{"compound": "orthorhombic TiZr3Se8", "space_group": "Immm", "method": "DFT-PBEsol", "formation energy per atom [eV per atom]": -1.13}
{"compound": "tetragonal Al4Ag2PtCo", "space_group": "P4mm", "method": "hybrid DFT (HSE06)", "computed energy band gap [eV]": 0.00}
{"compound": "RbNbO3", "space_group": "R3m", "method": "DFT-PBEsol", "remark": "doubtful: the cell is unstable against strain in DFT", "incompressibility [GPa]": 106}
{"compound": "tetragonal NiRu2Nb", "space_group": "P4/mmm", "system": "-1.2% (100) biaxial strain", "method": "SevenNet-0 (machine-learned potential)", "E_strain [meV/atom]": 2.184, "mean in-plane stress σ∥ (positive = tensile) [GPa]": -2.094}
{"compound": "cubic NbTi3Li2O8", "space_group": "P4332", "method": "PET-OMat-S (machine-learned potential)", "volume [Å^3/atom]": 11.1}
{"compound": "cubic BiTe", "space_group": "Fm-3m", "method": "r2SCAN+D3(BJ)", "remark": "doubtful: it includes the strain energy of another functional's geometry", "formation energy per atom [eV per atom]": -0.07, "measured": "BiTe (P-3m1): formation enthalpy = -34 kJ/mol (298 K, EMF of concentration cells)"}
{"compound": "tetragonal Pt3Mn", "space_group": "P4/mmm", "method": "v2-sregTM", "magnetic moment [μB/atom]": 0.00, "measured": "Pt3Mn (Cu3Au type, Pm-3m): saturation moment per atom = 1.03 μB (77 K)"}
{"compound": "Co4N", "space_group": "Pm-3m", "system": "+0.75% biaxial strain in the (001) plane", "method": "AM05", "magnetic moment [μB/atom]": 1.23}
{"compound": "NbPt3", "space_group": "P21/m", "system": "-3.6% biaxial strain in the (010) plane", "method": "GAM", "DOS near EF (about ±0.4 eV) [states/eV per atom]": 0.542}
{"compound": "Hf2Ni3Si4", "space_group": "P-3m1", "method": "DFT (r2SCAN)", "volume [Å^3/atom]": 15.1}
{"compound": "cubic Co7Ta", "space_group": "Fm-3m", "method": "DFT-PBEsol", "formation energy per atom [eV per atom]": -0.02}
{"compound": "orthorhombic SnZr2La", "space_group": "Cmcm", "method": "GAM", "DOS near EF (about ±0.2 eV) [states/eV per atom]": 1.238}
{"compound": "cubic Na9NTe3", "space_group": "Pm-3m", "method": "DFT (r2SCAN)", "formation energy per atom [eV per atom]": -0.71}
{"compound": "trigonal Zr27O49", "space_group": "P3m1", "system": "-0.8% (11-20) biaxial strain", "method": "DFT-PBEsol", "volume [Å^3/atom]": 11.4}
{"compound": "monoclinic Zn2Cd4S3Te3", "space_group": "Cm", "system": "under biaxial strain of +1% in the (001) plane, other dimensions fixed", "method": "Stillinger-Weber (force field)", "E_strain [meV/atom]": 2.276, "mean in-plane stress σ∥ (positive = tensile) [GPa]": 1.314}
{"compound": "trigonal SnSi3CGe3", "space_group": "P3m1", "method": "PET-OMAD-S (machine-learned potential)", "remark": "without LO-TO splitting", "top zone-centre optical mode [cm⁻¹]": 701}
{"compound": "cubic CuTi3", "space_group": "Pm-3m", "method": "DFT (r2SCAN)", "volume [Å^3/atom]": 15.6, "measured": "CuTi3 (P4/mmm): volume = 15.53 Å³/atom (diffraction)"}
{"compound": "Zn3Al2S5Se", "space_group": "R3", "system": "+3% biaxial strain in the (0001) plane, other dimensions held", "method": "DFT-PBEsol", "hole effective mass mh* harmonically averaged over directions [m₀]": 1.304, "median optical excitation energy [eV]": 5.905, "E_strain [meV/atom]": 11.57, "mean in-plane stress σ∥ (positive = tensile) [GPa]": 3.066}
{"compound": "Nb2PdSe6", "system": "atomically thin sheet, at the lattice parameters of PdNb2S6", "method": "rev-vdW-DF2", "computed energy band gap [eV]": 0.00}
{"compound": "monoclinic Cu3Ni4Co", "space_group": "P2/m", "system": "+1% (001) biaxial strain", "method": "HISS", "remark": "doubtful: the run may have ended in a false, metastable or unconverged electronic or spin state", "magnetic moment [μB/atom]": 0.71}
{"compound": "rhombohedral Al2Co4VCr", "space_group": "R-3m", "method": "DFT-PBEsol", "magnetic moment [μB/atom]": 0.62}
{"compound": "trigonal Ti3Nb2S2Se8", "space_group": "P3m1", "system": "at the lattice parameters of Nb2Sn3S2Se8", "method": "DFT (LDA)", "computed energy band gap [eV]": 0.00}
{"compound": "triclinic Pt2V2S6TeSe", "space_group": "P1", "system": "FM state", "method": "r2SCAN+D3(BJ)", "formation energy per atom [eV per atom]": -0.70}
{"compound": "tetragonal Al3AuTi4", "space_group": "P4/mmm", "method": "hybrid DFT (HSE06)", "DOS near EF (about ±0.2 eV) [states/eV per atom]": 0.622}